Simulation summary

According to MACE-MPA-0 (machine-learned potential), beta-Si3N4 (P63/m) (P = 20 GPa) has a mean atomic volume of 9.9 A^3/atom. Measurements on Si3N4 (P63/m) at ambient pressure find a volume of 10.39 Å³/atom (200 K, diffraction).
According to DFT (PBEsol), tetragonal NiTiSi4 (P4/mmm) (with the lattice vectors of CoNiSi4) has a DOS within ~0.2 eV of EF of 0.371 states/eV per atom, an isotropically averaged Drude plasma energy of 4.716 eV, an ωp (basal plane) of 4.032 eV, a Drude ħω_p (c-axis component) of 5.848 eV, a ρ × λ (directional average) of 13.55 10⁻¹⁶ Ω m² and a ρλ figure of merit for basal-plane transport of 18.53 10⁻¹⁶ Ω m².
According to MACE-MPA-0+D3(BJ) (machine-learned potential), rhombohedral Hg5S3Se2 (R3m) ((0001)-plane biaxial strain: +2%) has an energy difference ΔE with respect to the unstrained lattice of 5.147 meV/atom and a ⟨σ∥⟩ (tension positive) of 1.494 GPa.
At the DFT-LDA level, trigonal Ga4N3As (P3m1) shows an E_form of -0.43 eV/atom.
According to r2SCAN meta-GGA, monoclinic NbHf2TiO8 (P2) has a net magnetization of 0.08 μB per atom.
According to PET-OMAD-S+D3(BJ) (machine-learned potential), monoclinic Ga8Te3Se3S2 (Pm) (remark: without LO-TO splitting) has an ω_max(Γ) of 322 cm⁻¹.
According to HSEsol, PbFCl-type BaFI (uniaxial strain ε = -2.25% along [110]) has a computed direct band gap of 5.048 eV.
At the DFT (PBE) level, monoclinic Mn3Nb3Li4Te2O16 (Cm) (uniaxial strain ε = +1.2% along [010]) (remark: not the ground state) shows a computed E_gap of 0.46 eV.
According to SCC-DFTB (tight binding), Si clathrate VIII (P = 0.5 GPa) has a computed E_gap of 2.66 eV. In the lab, Si (Fd-3m) at ambient pressure shows a band gap of 1.11 eV (300 K).
At the PBE+U level, orthorhombic CaCdF4 (Cmmm) (remark: without LO-TO splitting) shows an ω_max(Γ) of 425 cm⁻¹.
According to PET-OMAD-S (machine-learned potential), Zr3Mo3Si2 (R32) has a lowest zone-centre optic mode frequency (negative when imaginary) of 110.8 cm⁻¹.
According to HSE06@PBE, a sheet of BiSbTe3 (-3% biaxial strain in its plane) has a CBM depth below vacuum of 3.58 eV.
According to PBE+D3(BJ), monoclinic BiSb3Se2Te4 (Cm) has a length of lattice vector a of 19.72 Å, a lattice parameter b of 4.218 Å, a lattice parameter c of 7.308 Å, a ρ of 6.842 g/cm3, a mean nearest-neighbour (NN) spacing of 2.957 Å and a β (conventional cell) of 97.22 degrees.
At the DFT-LDA level, trigonal Al2Hf4CN (P-3m1) shows a mean atomic volume of 15.5 A^3/atom.
At the DFT-LDA level, CoO (P42/mmc) shows a mean atomic volume of 8.9 A^3/atom. When CoO (Fm-3m) is measured, the volume is 9.71 Å³/atom (diffraction).
According to HSE06@PBE, orthorhombic CdZn2O3 (Cmc21) has a computed direct band gap of 1.829 eV.
At the PET-OMat-S+D3(BJ) (machine-learned potential) level, rhombohedral Al2Ga2BP5 (R3m) shows a lowest zone-centre optic mode frequency (negative when imaginary) of 61.26 cm⁻¹.
According to PET-OMat-S (machine-learned potential), orthorhombic Ga4PAs3 (Amm2) ((001)-plane biaxial strain: -3%) has a lowest zone-centre optic mode frequency (negative when imaginary) of 48.41 cm⁻¹.
At the DFT (PBEsol) level, rhombohedral Sb (R-3m) ((0001)-plane biaxial strain: -1%) (remark: without LO-TO splitting) shows an ω_max(Γ) of 139 cm⁻¹. Experiment gives unstrained Sb (R-3m) a highest zone-centre phonon of 150.8 cm⁻¹ (single crystal, 290 K, femtosecond pump-probe reflectivity).
According to PET-MAD-S 1.6 (machine-learned potential), orthorhombic W6TaTi (Pmmm) (remark: without LO-TO splitting) has an ω_max(Γ) of 262 cm⁻¹.
At the rev-vdW-DF2 level, cubic HgNi (Pm-3m) shows a computed E_gap of 0.00 eV.
According to SevenNet-l3i5 (machine-learned potential), Mg2CdZnSe4 (C2/m) has a mean atomic volume of 21.3 A^3/atom.
At the DFT (PBEsol) level, orthorhombic HgCd2S3 (Imm2) ((001)-plane biaxial strain: -2.25%) (remark: without LO-TO splitting) shows an ω_max(Γ) of 296 cm⁻¹.
At the DFT (PBE) level, cubic perovskite SnPbO3 (Pm-3m) (Pmmm initial structure) shows an E_form of -1.21 eV/atom.